Simulation summary

PET-OMAD-S (machine-learned potential) gives η-AuSn4 in Ccce (biaxially strained by -0.8% in the (010) plane) a volume of 24.6 Å³/atom. Measurements on unstrained AuSn4 (Aea2) find a volume of 24.84 Å³/atom (diffraction).

SevenNet-0+D3(BJ) (machine-learned potential) predicts that hexagonal O2 Si1 in P6322 (biaxially strained by +1.2% in the (0001) plane) has an energy relative to the unstrained cell of 0.888 meV/atom and a mean in-plane stress, positive in tension of 0.743 GPa.

PBE predicts that rock-salt LaSb in Fm-3m (+1% biaxial strain in the (001) plane) (remark: doubtful) has a density of states within about 0.2 eV of the Fermi level of 0.132 states/eV per atom.

r²SCAN predicts that LiBiTeO6 in Imma (+1.5% biaxial strain in the (001) plane) has a hole mass (harmonic mean over directions) of 2.892 m_e, an energy relative to the unstrained cell of 4.055 meV/atom and a mean in-plane stress, positive in tension of 2.750 GPa.

PBE gives InGaAs2 in P3m1 a bulk modulus of 52 GPa.

PBE gives orthorhombic barium titanium tin oxide Ba2TiSnO6 in Pmm2 (biaxially strained by +1% in the (010) plane) (remark: doubtful) a hole mass (harmonic mean over directions) of 1.157 m_e.

PBE gives trigonal tungsten platinum telluride WPtTe4 in P-3m1 (remark: doubtful: it includes the strain energy of another functional's geometry) an energy of formation of -0.04 eV/atom.

PBEsol predicts that monoclinic aluminum sulfide Al2S3 in Cc (at the lattice parameters of Ga2S3) has a hole mass (harmonic mean over directions) of 1.403 m_e.